{"formula": "In2S2Se", "sg": "Imm2, No. 44", "xc": "PET-OMAD-S (machine-learned potential)", "cell volume per atom [Å³/atom]": 26.7}
{"formula": "SrCa2LaNi", "sg": "P4/mmm, No. 123", "xc": "r²SCAN+rVV10", "cell volume per atom [Å³/atom]": 35.9}
{"formula": "Gd3AlC", "sg": "Pm-3m", "case": "-1.2% biaxial strain in the (001) plane", "xc": "PBEsol+U", "cell volume per atom [Å³/atom]": 23.1}
{"formula": "K2NaAuO", "sg": "P4/mmm, No. 123", "xc": "vdW-DF3-opt2", "cell volume per atom [Å³/atom]": 25.1}
{"formula": "CdZnSeTe", "sg": "P3m1, No. 156", "case": "-1.5% isotropic strain within the (0001) plane", "xc": "B3LYP", "cell volume per atom [Å³/atom]": 29.8}
{"formula": "TiSe2", "sg": "P6_3mc, No. 186", "case": "-0.8% isotropic strain within the (0001) plane", "xc": "optB88-vdW", "cell volume per atom [Å³/atom]": 22.6, "experiment": "unstrained TiSe2 (P-3m1): volume 21.80 Å³/atom (diffraction)"}
{"formula": "tetragonal Rh2CoSb", "xc": "HSE06 hybrid DFT", "cell volume per atom [Å³/atom]": 14.7}
{"formula": "rock-salt InN", "sg": "Fm-3m", "xc": "rSCAN", "cell volume per atom [Å³/atom]": 12.6, "experiment": "InN (P63mc): volume 15.39 Å³/atom (diffraction)"}
{"formula": "ScMnAu4", "sg": "P4/mmm", "xc": "HSEsol", "cell volume per atom [Å³/atom]": 17.2}
{"formula": "RuNiAgAl2", "sg": "I4mm, No. 107", "case": "+1.5% isotropic strain within the (001) plane", "xc": "r²SCAN+rVV10", "cell volume per atom [Å³/atom]": 13.7}
{"formula": "Bi2O2S", "sg": "Pnnm, No. 58", "xc": "OFR2", "cell volume per atom [Å³/atom]": 17.6}
{"formula": "Ru2PtIn", "sg": "I4/mmm, No. 139", "xc": "PET-MAD-S 1.6 (machine-learned potential)", "cell volume per atom [Å³/atom]": 15.3}